Computed values

Within SCAN, BaTaO3 (Pm-3m, No. 221) is found to have a cell volume per atom of 13.7 Å3/atom.
Within PET-OMAD-S (machine-learned potential), WTaSi2 (P-6m2) is found to have a cell volume per atom of 15.1 Å3/atom.
YSeF (Pnma, No. 62) was studied in DFT-PBEsol, where its cell volume per atom equals 21.4 Å3/atom. When it is measured, the volume is 21.28 Å³/atom (diffraction).
Within DFT (r2SCAN), Ba3Pd3Zn3CdSi2 (Cm, No. 8) is found to have a cell volume per atom of 24.6 Å3/atom.
Within DFT (LDA), InAl3P3Bi (P3m1) (at 4.5 GPa) is found to have a cell volume per atom of 22.2 Å3/atom.
Mg2LaTaO6 (R-3, No. 148) was studied in r2SCAN+rVV10, where its cell volume per atom equals 12.8 Å3/atom.
CaZrN2 (R-3m, No. 166) (pressure: 3 GPa) was studied in DFT-PBEsol, where its cell volume per atom equals 12.8 Å3/atom.
Within PET-OMat-S (machine-learned potential), Al4Sb3P (P-43m) is found to have a cell volume per atom of 27.6 Å3/atom.
InGa3P2As2 (P3m1) (at 4 GPa) was studied in WC, where its cell volume per atom equals 21.9 Å3/atom.
Within hybrid DFT (HSE06), PtIrSi (P4/nmm, No. 129) is found to have a cell volume per atom of 14.8 Å3/atom.
CsRb3TlBr5 (P1, No. 1) was studied in DFT-PBEsol, where its cell volume per atom equals 40.4 Å3/atom.
SnO (P63mc, No. 186) was studied in r2SCAN+rVV10+SOC, where its cell volume per atom equals 16.6 Å3/atom. Measurements on SnO (P4/nmm) find a volume of 17.46 Å³/atom (diffraction).
Co2SbAsS2 (P21, No. 4) (+3% strain applied along the [001] axis) was studied in DFT (LDA), where its cell volume per atom equals 15.0 Å3/atom.
Within MS-PBEl, SrHg2Al2 (I4/mmm) is found to have a cell volume per atom of 23.6 Å3/atom.
CdIn2S4 (I4/m, No. 87) was studied in BLYP, where its cell volume per atom equals 30.4 Å3/atom. Experimentally, CdIn2S4 (Fd-3m) has a volume of 22.48 Å³/atom (diffraction).
Within optB88-vdW, Li2ThBr6 (P-31m, No. 162) is found to have a cell volume per atom of 29.5 Å3/atom.
Sc2Co3Ga (R-3m, No. 166) (pressure: 2.5 GPa) was studied in DFT (r2SCAN), where its cell volume per atom equals 13.6 Å3/atom.
Within r2SCAN+D3(BJ)-ATM, GaNbO4 (C2/m, No. 12) (-0.75% (001) biaxial strain) is found to have a cell volume per atom of 12.3 Å3/atom. Experiment gives unstrained GaNbO4 (C2) a volume of 12.59 Å³/atom (diffraction).
Mg2HgZn3Te6 (P3m1, No. 156) was studied in MACE-MPA-0 (machine-learned potential), where its cell volume per atom equals 32.5 Å3/atom.
PdPtNi2GeSi (P4mm) (-2.4% uniaxial strain along [110]) was studied in hybrid DFT (HSE06), where its cell volume per atom equals 12.8 Å3/atom.
Cu3Sn (P63/mmc, No. 194) (+1% (0001) biaxial strain) was studied in PET-OMAD-S (machine-learned potential), where its cell volume per atom equals 14.0 Å3/atom. Experimentally, unstrained Cu3Sn (Cmcm) has a volume of 14.29 Å³/atom (293 K, diffraction).
Hf3NbC4 (P4/mmm) was studied in PET-MAD-S 1.6 (machine-learned potential), where its cell volume per atom equals 12.1 Å3/atom.
SrS2 (C2/c, No. 15) was studied in PET-OMat-S (machine-learned potential), where its cell volume per atom equals 26.2 Å3/atom.
CuAgGaBO4 (I-4, No. 82) was studied in MACE-MPA-0 (machine-learned potential), where its cell volume per atom equals 10.8 Å3/atom.
Within hybrid DFT (HSE06), In2CuAu (Amm2, No. 38) is found to have a cell volume per atom of 19.9 Å3/atom.
Within hybrid DFT (HSE06), In3GaAl2Sb6 (Pmm2, No. 25) is found to have a cell volume per atom of 32.0 Å3/atom.
PbTiS3 (P4mm, No. 99) was studied in hybrid DFT (HSE06), where its cell volume per atom equals 24.7 Å3/atom.
Within DFT (r2SCAN), MoIr5Al4 (P4/mmm) is found to have a cell volume per atom of 13.7 Å3/atom.
NiAs-type MgO (P63/mmc) was studied in vdW-DF-C09, where its cell volume per atom equals 9.7 Å3/atom. Experiment gives MgO (Fm-3m) a volume of 9.34 Å³/atom (diffraction).
Within MS0, BeCd2ZnTe4 (R3m, No. 160) (+3% (0001) biaxial strain) is found to have a cell volume per atom of 31.2 Å3/atom.
GeSi2 (P-3m1, No. 164) (+3% (0001) biaxial strain) was studied in DFT-PBEsol, where its cell volume per atom equals 21.8 Å3/atom.
Within DFT-PBEsol, rhombohedral double perovskite Ba2BiTaO6 is found to have a cell volume per atom of 15.5 Å3/atom.